Computed values

γ-TiAl, under 4 GPa | LDA | V/N 14.9 Å³/atom
GaBP2 (space group P-4m2, no. 115) | GGA-PBEsol | a-axis length 3.470 Å | c 5.131 Å | density ρ 3.829 g cm⁻³ | ⟨dNN⟩ 2.102 Å | shortest center-to-vertex distance in the P coordination polyhedron 2.040 Å | longest P–neighbour distance in the first coordination sphere 2.290 Å
CdZnSeTe (space group P3m1, no. 156) | PET-OMAD-S (machine-learned potential) (remark: without LO-TO splitting) | highest-frequency Γ mode without LO–TO splitting 183 cm⁻¹
AgAl (space group P6_3/mmc, no. 194) | GGA-PBEsol | ρ × λ (directional average) 9.923 10⁻¹⁶ Ω m² | ρλ figure of merit for basal-plane transport 9.424 10⁻¹⁶ Ω m² | ρλ product along [001] 11.10 10⁻¹⁶ Ω m² | ν_VRH 0.365 | isotropic aggregate VP 4.600 km/s | transverse elastic wave velocity in the polycrystal 2.118 km/s
delta-Al3Ni2 | LDA | density of states within about 0.2 eV of the Fermi energy 0.251 states/eV per atom
L10 TiGa | r²SCAN | ρλ figure of merit for basal-plane transport 8.992 10⁻¹⁶ Ω m² | ρλ product along [001] 12.44 10⁻¹⁶ Ω m²
WTiC (space group I-4m2, no. 119) | GGA-PBEsol | density ρ 10.68 g cm⁻³ | ⟨dNN⟩ 2.041 Å | a-axis length 4.223 Å | c 8.500 Å | mean distance between the titanium site and the 3 closest atoms 2.103 Å
CuAg2Sn (space group Fm-3m) | GGA-PBEsol | lowest ω_opt(Γ) (< 0 if imaginary) 96.85 cm⁻¹
Cs2RbCl3 (space group P-3m1, no. 164) | GGA-PBEsol | shear modulus (VRH average) 10.58 GPa | polycrystalline Young's modulus (Hill) 26.79 GPa | Γ-point frequency of the computational cell's topmost phonon branch 121.6 cm⁻¹ | energy relative to the composition-weighted average of CsCl and RbCl in their Pm-3m forms 6.889 meV per atom | ν_VRH 0.266 | isotropic aggregate VP 2.916 km/s
ZnTe (space group P6_3/mmc, no. 194) | GGA-PBEsol | K0 64 GPa; vs experiment: ZnTe (F-43m): bulk modulus 51 GPa
KLaO2 (space group R-3m, no. 166) | r²SCAN | calculated band gap 4.24 eV
IrCuAl2 (space group P4/mmm, no. 123) | r²SCAN | V/N 13.2 Å³/atom
Al3GaP4 (space group P-43m, no. 215) | GGA-PBEsol | average κL at room temperature 39.36 W/mK | mean κ_lat of the monoisotopic crystal at room temperature 40.26 W/mK
Sr3NSb (space group Pm-3m), on the lattice of Ca3NSb | PET-OMAD-S (machine-learned potential) (remark: without LO-TO splitting) | highest-frequency Γ mode without LO–TO splitting 332 cm⁻¹
BaPb2As2 (space group P-3m1) | PET-OMAD-S (machine-learned potential) | elastic tensor component C44 20.72 GPa | ν_VRH 0.364
Ta (space group Im-3m, no. 229), under 12 GPa | GGA-PBE | density of states within about 0.2 eV of the Fermi energy 1.275 states/eV per atom | mean carrier speed at the Fermi energy 6.253 10⁵ m/s
Li2CuSb (space group F-43m, no. 216), uniaxial [111] strain of -1% | GGA-PBEsol | V/N 15.2 Å³/atom
zincblende GaP (space group F-43m, no. 216), (001) biaxial strain, ε∥ = +1.6%, ε⊥ = 0 | GGA-PBEsol | CBM effective mass 0.33 m_0; vs experiment: GaP (F-43m): electron mass 0.25 m_e (n-type, cyclotron mass, B along [100], pulsed-field cyclotron resonance)
Sr2Si (space group Pnma, no. 62) | GGA-PBEsol | a-axis length 7.962 Å | b 5.087 Å | c 9.475 Å | density ρ 3.519 g cm⁻³ | ⟨dNN⟩ 3.163 Å; vs experiment: a = 8.11, b = 5.15, c = 9.54 Å (diffraction, on the paper's own axes)
PbAl2C2 (space group P-3m1, no. 164) | GGA-PBEsol | E_form 0.37 eV atom⁻¹
ZnAgSb (space group F-43m, no. 216) | PET-OMAD-S (machine-learned potential) (remark: without LO-TO splitting) | highest-frequency Γ mode without LO–TO splitting 145 cm⁻¹
rocksalt YS, uniaxial [110] strain of +2% | r²SCAN (remark: without LO-TO splitting) | highest-frequency Γ mode without LO–TO splitting 292 cm⁻¹
Al3P2As (space group Imm2, no. 44) | LDA | isotropic aggregate VP 7.101 km/s | transverse elastic wave velocity in the polycrystal 4.026 km/s | ΘD (elastic) 485.0 K
K4ZnAs2 (space group R-3m, no. 166) | PET-OMAD-S (machine-learned potential) | elastic tensor component C44 2.91 GPa | Γ-point frequency of the computational cell's topmost phonon branch 328.0 cm⁻¹ | ν_VRH 0.320 | isotropic aggregate VP 3.099 km/s | transverse elastic wave velocity in the polycrystal 1.595 km/s | ΘD (elastic) 161.8 K
zinc-blende HgSe (space group F-43m) | GGA-PBEsol | K0 51 GPa; vs experiment: bulk modulus 53.8 GPa
AlB2-type VB2 (space group P6/mmm), at 5 GPa | GGA-PBE | density of states within about 0.2 eV of the Fermi energy 0.400 states/eV per atom | mean carrier speed at the Fermi energy 4.940 10⁵ m/s
vacancy-ordered double perovskite Cs2WCl6 | PET-MAD-S 1.6 (machine-learned potential) | V/N 29.8 Å³/atom; vs experiment: volume 29.87 Å³/atom (293 K, diffraction)
c-BP, uniaxial [110] strain of -1.5% | PBEsol+D3(BJ) | V/N 11.2 Å³/atom; vs experiment: unstrained BP (F-43m): volume 11.68 Å³/atom (diffraction)
CsK2P (space group Fm-3m) | PET-MAD-S 1.6+D3(BJ) (machine-learned potential) | isotropic aggregate VP 3.203 km/s | transverse elastic wave velocity in the polycrystal 1.659 km/s | ΘD (elastic) 173.4 K
NaCl-type CaTe | revPBE | V/N 33.6 Å³/atom; vs experiment: volume 31.93 Å³/atom (diffraction)
B3 ZnO, uniaxial [110] strain of +2.4% | GGA-PBEsol | density ρ 5.708 g cm⁻³ | ⟨dNN⟩ 1.974 Å | shortest center-to-vertex distance in the Zn coordination polyhedron 1.974 Å | longest Zn–neighbour distance in the first coordination sphere 1.975 Å | ⟨ε⊥⟩ -0.932 %; vs experiment: unstrained ZnO (hexagonal (6mm), P63mc): density 5.68 g/cm³ (single crystal)
GeC (space group R-3m, no. 166), uniaxial [1-100] strain of +3% | PET-MAD-S 1.6 (machine-learned potential) | E_strain 11.19 meV per atom | uniaxial tensile stress (negative in compression) 9.454 GPa